Computed values

At the r2SCAN+rVV10 level, GaTeI (P21/c) shows a zz component of the I electric-field-gradient tensor in its principal axis system of 57.1 ×10²¹ V/m², an iodine electric field gradient (EFG) asymmetry parameter of 0.09, an absolute value of eQV_zz/h at the iodine nucleus of 950 MHz and a highest I NQR frequency of 284 MHz. According to r²SCAN, Ir5InGa4 (P4/mmm) has a R(450 nm) of 41 %, a R(550 nm) of 47 %, a R(633 nm) of 49 % and a R(650 nm) of 50 %. According to r2SCAN+rVV10, tetragonal intermetallic Ba$_{5}$In$_{4}$Bi$_{5}$ (No. 104) has an average Bader volume of Ba of 30.4 Å^3, an average Bader volume of In of 29.5 Å^3 and an average Bader volume of Bi of 47.8 Å^3. At the r2SCAN+rVV10 level, HfZr2S6 (C2/m) shows a mean atoms-in-molecules (AIM) charge on Hf of 2.24 e, a mean atoms-in-molecules (AIM) charge on Zr of 2.19 e and a mean atoms-in-molecules (AIM) charge on S of -1.10 e. According to r²SCAN, MgAl3 (P63/mmc) has a ratio of absorption cross-section to particle volume for a small sphere suspended in water at wavelengths of 400 to 700 nm of 2.9 μm²/μm³ and a ratio of absorption cross-section to particle volume for a small sphere suspended in water at wavelengths of 700 to 1350 nm of 1.0 μm²/μm³. According to r²SCAN, Ac2ZnRhO6 (P21/c) has an average Bader volume of Zn of 8.1 Å^3, an average Bader volume of Rh of 10.5 Å^3, an average Bader volume of Ac of 20.1 Å^3 and an average Bader volume of O of 11.8 Å^3. According to r2SCAN+rVV10, NaSn(HPO4)F (Pnma) has a conduction-band mass along the layers of 0.81 m₀, a density of states effective mass for electrons of 1.7 m₀, a conduction band effective density of states N$_{c}$ at 300 K of 5.7e+19 cm⁻³, a CB1–CB2 separation of 0.00 eV, a hole effective mass of 1.2 m₀ and a hole mass m$_{h}$ along the layers of 0.80 m₀. At the r2SCAN+U+rVV10 level, KTiVBr6 (C2/c) shows a density of states effective mass for electrons of 9.5 m₀, a conduction band effective density of states N$_{c}$ at 300 K of 7.4e+20 cm⁻³, an energy offset of the next same-spin conduction band of 0.00 eV, a spin splitting between the conduction band edges of 0.73 eV, a hole effective mass of 22 m₀ and a DOS effective mass m*$_{DOS}$ (holes) of 12 m₀. At the r²SCAN level, monoclinic SrPbGeO$_{5}$ (No. 15) shows an effective mass of holes at an angle of 14° to [10−1] of 1.0 m₀, an effective mass of holes at an angle of 11° to [101] of 2.8 m₀ and an effective mass of holes in the b direction of 23 m₀. At the r²SCAN level, monoclinic Sc$_{5}$AsSe$_{5}$ (No. 12) shows an elastic constant C$_{11}$ of 143 GPa, an elastic constant C$_{12}$ of 28.3 GPa, an elastic constant C$_{13}$ of 42.0 GPa, an elastic constant C$_{22}$ of 184 GPa, an elastic constant C$_{23}$ of 28.3 GPa and an elastic constant C$_{33}$ of 149 GPa. According to r2SCAN+U+rVV10, tetragonal francium nickel chloride Fr$_{2}$NiCl$_{5}$ (No. 123) has a mean atomic volume of 32.7 Å³/atom. At the r2SCAN+rVV10 level, orthorhombic potassium tin arsenide KSn$_{3}$As$_{3}$ (No. 62) shows a splitting of the top two valence bands of 0.25 eV. At the r²SCAN level, trigonal strontium scandium niobium oxide Sr$_{3}$ScNb$_{2}$O$_{9}$ (No. 164) shows a net spin moment of 0.00 μ_B/atom. At the r²SCAN level, orthorhombic intermetallic Sc$_{2}$TaRu$_{3}$ (No. 65) shows a R(450 nm) of 50 %, a R(550 nm) of 51 %, a R(633 nm) of 53 % and a R(650 nm) of 54 %. At the r2SCAN+rVV10 level, tetragonal rubidium silver gold bromide Rb$_{2}$AgAuBr$_{6}$ (No. 139) shows a closest Au–Br contact distance of 2.49 angstrom, a closest Ag–Br contact distance of 2.53 angstrom and a closest Rb–Br contact distance of 3.77 angstrom. According to r²SCAN, tetragonal intermetallic Nb$_{3}$PdAg (No. 107) has a niobium 4d occupation number per atom of 4.2, a DOS-weighted average of E − E$_{F}$ over occupied Nb 4d states of -1.99 eV, a palladium 4d occupation number per atom of 9.3, a DOS-weighted average of E − E$_{F}$ over occupied Pd 4d states of -3.34 eV, a silver 4d occupation number per atom of 9.7 and a DOS-weighted average of E − E$_{F}$ over occupied Ag 4d states of -5.29 eV. According to r²SCAN, tetragonal lanthanum magnesium iridium phosphide La$_{2}$MgIr$_{3}$P$_{4}$ (No. 115) has a La 5d projected DOS at the Fermi level (states/eV per La atom) of 0.35, a La 4f projected DOS at the Fermi level (states/eV per La atom) of 0.089, an Ir 5d projected DOS at the Fermi level (states/eV per Ir atom) of 0.38 and a P 3p projected DOS at the Fermi level (states/eV per P atom) of 0.21. According to r²SCAN, orthorhombic intermetallic FeNi$_{6}$Pt$_{5}$ (No. 71) has a m(Fe) of 3.31 Bohr magnetons. At the r²SCAN level, tetragonal calcium rhodium iridium arsenide Ca$_{2}$RhIr$_{3}$As$_{4}$ (No. 115) shows a worst-axis ρ$_{0λ}$ of 95.0 ×10⁻¹⁶ Ω m². According to r2SCAN+rVV10, monoclinic RbAgPuSeS$_{2}$ (No. 11) has an average Bader volume of Rb of 27.9 Å^3, an average Bader volume of Ag of 19.5 Å^3, an average Bader volume of Pu of 19.1 Å^3, an average Bader volume of Se of 35.4 Å^3 and an average Bader volume of S of 30.8 Å^3. At the r²SCAN level, hexagonal barium manganese sulfide BaMnS$_{3}$ (No. 194) shows an E_above_hull of 5 meV/atom, an E$_{coh}$ per atom of 4.31 eV/atom and a theoretical density of 4.29 g/cc. According to r2SCAN shifted to the HSE06 gap, tetragonal GeS (germanium(II) sulfide) (No. 136) has a refractive index n (λ → ∞) of 4.46, an ε$_{inf}$ of 19.9, a RI at 589 nm of 5.50, a long-wavelength birefringence of 0.756, a birefringence at 589 nm of 1.438 and a direct-transition absorption onset at α = 1 × 10⁴ cm⁻¹ of 0.59 eV. As measured, GeS (Pnma) has a refractive index of 3.48 (at 589 nm) and an electronic permittivity of 14.8 (along c). According to r²SCAN, tetragonal molybdenum nickel silicide MoNi$_{9}$Si$_{2}$ (No. 123) has a bandwidth of hyperbolic dispersion of 0.00 eV and a mean imaginary part of the interband dielectric function from 800 to 2500 nm of 53. According to r²SCAN, monoclinic barium lead iridium oxide Ba$_{2}$PbIrO$_{6}$ (No. 12) has a mean atoms-in-molecules (AIM) charge on Ba of 1.60 e, a mean atoms-in-molecules (AIM) charge on Pb of 1.43 e, a mean atoms-in-molecules (AIM) charge on Ir of 2.24 e and a mean atoms-in-molecules (AIM) charge on O of -1.15 e. At the r²SCAN level, hexagonal scandium platinum gallium germanide Sc$_{3}$PtGa$_{3}$Ge$_{2}$ (No. 189) shows a bare plasma frequency ω$_{pl}$ of 3.18 eV, an rms Fermi velocity ⟨v_F²⟩^(1/2) of 3.53 ×10⁵ m/s, a product of resistivity and mean free path of 19.4 ×10⁻¹⁶ Ω m², a minimum plasma energy ħω_p of 2.87 eV, a plasma frequency along the direction where it is highest of 3.32 eV and a product of resistivity and electron mean free path along the most favourable axis of 18.3 ×10⁻¹⁶ Ω m². According to r²SCAN, hexagonal scandium aluminum oxide Sc$_{3}$AlO (No. 194) has an unscreened Drude ħω_p of 2.63 eV, a lowest of the three principal unscreened plasma energies of 2.48 eV, a lowest plasmon frequency of 13.37 eV, a solar absorptance at zero transmittance of 50 %, a visible light transmittance of a 10 nm film of 30 % and a bandwidth of hyperbolic dispersion of 0.00 eV. According to r²SCAN, tetragonal nickel iridium silicide Ni$_{2}$IrSi (No. 123) has a ratio of absorption cross-section to particle volume for a small sphere suspended in water at wavelengths of 400 to 700 nm of 12 μm²/μm³ and a ratio of absorption cross-section to particle volume for a small sphere suspended in water at wavelengths of 700 to 1350 nm of 3.0 μm²/μm³. At the r²SCAN level, CsLiCaCl4 (P21/m) shows a r2SCAN band gap without spin-orbit coupling of 5.87 eV. At the r2SCAN+U level, orthorhombic rubidium manganese oxide Rb$_{2}$MnO$_{3}$ (No. 63) shows a rubidium 4p occupation number per atom of 5.9, an occupied Rb 4p band centre relative to the VBM of -10.66 eV, a manganese 3d occupation number per atom of 4.9, an occupied Mn 3d band centre relative to the VBM of -3.75 eV, an oxygen 2p occupation number per atom of 5.1 and an occupied O 2p band centre relative to the VBM of -2.60 eV. According to r2SCAN+rVV10, tetragonal Sn$_{5}$AsTe$_{4}$ (No. 139) has a reflectance dip wavelength of 490 nm and a reflectivity at the dip wavelength of 67 %. At the r2SCAN+rVV10 level, trigonal potassium palladium scandium chloride KPdScCl$_{6}$ (No. 149) shows a closest Sc–Cl contact distance of 2.49 angstrom, a closest Pd–Cl contact distance of 2.52 angstrom and a closest K–Cl contact distance of 3.07 angstrom. According to r²SCAN, monoclinic intermetallic Y$_{2}$Mg$_{3}$Ag$_{2}$ (No. 12) has a bare plasma frequency ω$_{pl}$ of 3.99 eV, an rms Fermi velocity ⟨v_F²⟩^(1/2) of 4.82 ×10⁵ m/s, a product of resistivity and mean free path of 16.5 ×10⁻¹⁶ Ω m², a minimum plasma energy ħω_p of 2.86 eV, a plasma frequency along the direction where it is highest of 5.04 eV and a product of resistivity and electron mean free path along the most favourable axis of 11.8 ×10⁻¹⁶ Ω m².